{"compound": "Ag3PS4", "space_group": "Pmn21", "method": "HSE", "calculated largest energy gap near the Fermi level [eV]": 2.289, "calculated E_gap (HOMO-LUMO) [eV]": 2.289, "observed": "optical gap = 2.43 eV (at room temperature, by diffuse reflectance)"}
{"compound": "Zr2N2O", "space_group": "C2/m", "method": "HSE", "lattice parameter along the a axis [angstrom]": 10.67, "lattice parameter b [angstrom]": 4.218, "c-axis length [angstrom]": 6.941, "crystallographic density Dx [g/cm³]": 5.388, "average nearest-neighbor distance [angstrom]": 2.087, "conventional-cell β [deg]": 116.6}
{"compound": "VBaAsO6", "space_group": "P312", "method": "HISS", "electron effective mass m* [mₑ]": 1.11}
{"compound": "Cu2P", "system": "(111) film, about 12 Å thick, with Au for the outermost Cu", "method": "HISS+SOC", "density of electronic states g(E) within roughly 0.2 eV on either side of the Fermi level [states/eV per atom]": 0.325}
{"compound": "PtHf3S8", "space_group": "P2/m", "system": "sheet, 1 layer", "method": "MACE-MPA-0+D3(BJ) (machine-learned potential)", "cleaving energy [J/m^2]": 0.47}
{"compound": "PtYP", "space_group": "P-6m2", "method": "GGA-PBEsol", "density of electronic states g(E) within roughly 0.2 eV on either side of the Fermi level [states/eV per atom]": 0.388, "avg. Fermi velocity vF [10⁵ m/s]": 5.346}
{"compound": "RuLaBa2O6", "space_group": "P-1", "system": "Lu_Ba defect, 1 in 6", "method": "r2SCAN+rVV10", "remark": "not the ground state; doubtful: it includes the strain energy of another functional's geometry", "energy of substitution [eV]": -0.22}
{"compound": "V2Au", "space_group": "Fmmm", "method": "PBEsol+DMFT", "long-time d-shell moment in the paramagnet (maximum over sites) [Bohr magnetons]": 0.289, "largest instantaneous d-shell moment m_inst [Bohr magnetons]": 1.948, "quasiparticle mass enhancement": 1.370}
{"compound": "FrRbMnF5", "space_group": "Pmmm", "method": "HSE", "lattice parameter along the a axis [angstrom]": 4.238, "lattice parameter b [angstrom]": 6.084, "c-axis length [angstrom]": 6.681}
{"compound": "AlIn3ScN5", "space_group": "Imm2", "system": "(100) surface plane, 5.1 Å film", "method": "HSE", "remark": "doubtful: the cell's symmetry or starting geometry may have kept it from a lower structure", "calculated direct gap Eg,dir [eV]": 0.654}
{"compound": "Zr5Ge4", "space_group": "P63/mcm", "system": "V_Ge (q = 0) defect (8-fold site), 36-atom cell, Zr-rich", "method": "r2SCAN+D3(BJ)-ATM", "E_form [eV]": -0.89}
{"compound": "BaH4O2Br2", "space_group": "C2/c", "system": "(001) surface plane, 15.2 Å film", "method": "r²SCAN", "E_surf [J/m^2]": 0.22}
{"compound": "Ta5Nb3", "space_group": "P4/mmm", "system": "(110) surface, 7.0 Å film", "method": "HSE", "work function φ [eV]": 4.87}
{"compound": "Nb2CuAl3", "space_group": "P63/mmc", "method": "optB88-vdW", "elastic modulus C33 [GPa]": 295.3, "elastic modulus C44 [GPa]": 95.96, "polycrystalline Poisson's ratio ν (Hill average)": 0.220}
{"compound": "Y6Ru5Ag", "space_group": "Immm", "method": "r2SCAN+D3(BJ)+SOC", "remark": "doubtful: it includes the strain energy of another functional's geometry", "formation energy from the elements [eV/atom]": -0.35}
{"compound": "Rb2H2Te", "space_group": "C2/c", "system": "(010) surface plane, 8.9 Å film", "method": "DFT-LDA", "calculated band gap [eV]": 2.07}
{"compound": "Sc3Te4", "space_group": "P-1", "system": "P_Te defect (4-fold site), 1 in 20", "method": "PET-MAD-S 1.6 (machine-learned potential)", "energy of substitution [eV]": 0.05}
{"compound": "InPd6Mn", "space_group": "P4/mmm", "system": "Pb_In defect, 1 in 4", "method": "r2SCAN+rVV10", "energy of substitution [eV]": 0.72}
{"compound": "PtRu", "space_group": "R-3m", "system": "(10-11) surface plane, 7.0 Å film", "method": "HSE12s", "work function φ [eV]": 5.25}
{"compound": "GaIn2Se2S", "space_group": "P3m1", "system": "In_Ga (q = 0) defect (site 1 of 2), 36-atom cell, from the pure elements", "method": "rev-vdW-DF2", "remark": "doubtful: it includes the strain energy of another functional's geometry", "E_form [eV]": 0.11}
{"compound": "GaCo3N", "space_group": "R-3m", "method": "r²SCAN", "lattice parameter along the a axis [angstrom]": 5.265, "c-axis length [angstrom]": 6.445}
{"compound": "IrPTe", "space_group": "P213", "method": "PET-OMAD-S (machine-learned potential)", "bulk elastic modulus [GPa]": 160}
{"compound": "InAl2Ga3Sb3As3", "space_group": "P1", "method": "GGA-PBEsol", "calculated band gap [eV]": 0.00}
{"compound": "SnGe3O8", "space_group": "P2/m", "system": "V_Ge (q = 0) defect (site 1 of 2), 48-atom cell", "method": "DFT-LDA", "remark": "doubtful: the moment doesn't fit the electron count, so bands are partly filled on this k-mesh", "net spin magnetisation per cell [Bohr magnetons]": 3.765, "maximum local spin moment [Bohr magnetons]": 0.549}
{"compound": "Ge3Si2C", "space_group": "Cm", "method": "r²SCAN", "lattice parameter along the a axis [angstrom]": 12.28, "lattice parameter b [angstrom]": 3.628, "c-axis length [angstrom]": 5.228, "crystallographic density Dx [g/cm³]": 4.507, "average nearest-neighbor distance [angstrom]": 2.139, "conventional-cell β [deg]": 115.1}
{"compound": "Al4CuAg2Ir", "space_group": "P3m1", "method": "PET-OMat-S (machine-learned potential)", "bulk elastic modulus [GPa]": 115}
{"compound": "Au4Sr5Ge", "space_group": "P4/mmm", "method": "MACE-MPA-0 (machine-learned potential)", "bulk elastic modulus [GPa]": 34}
{"compound": "Pd3S", "space_group": "Cmcm", "system": "Mo_Pd defect (10-fold site), 1 in 24", "method": "vdW-DF-cx", "remark": "doubtful: it includes the strain energy of another functional's geometry", "energy of substitution [eV]": 0.41}
{"compound": "InTi2Hf3", "space_group": "Cmmm", "system": "(010) surface plane, 13.2 Å film", "method": "HSE", "density of electronic states g(E) within roughly 0.2 eV on either side of the Fermi level [states/eV per atom]": 1.116}
{"compound": "Pt3Rh8", "space_group": "C2/m", "system": "Au_Rh defect (site 1 of 4), 1 in 24", "method": "HSE", "density of electronic states g(E) within roughly 0.4 eV on either side of the Fermi level [states/eV per atom]": 1.044}
{"compound": "CuAg5", "space_group": "Amm2", "system": "(010) surface plane, 7.0 Å film", "method": "r²SCAN", "work function φ [eV]": 4.19}
{"compound": "Al2TeSe4", "space_group": "I4/m", "system": "Te_Se (q = 0) defect, 28-atom cell, from the pure elements", "method": "MACE-MPA-0+D3(BJ) (machine-learned potential)", "E_form [eV]": 0.70}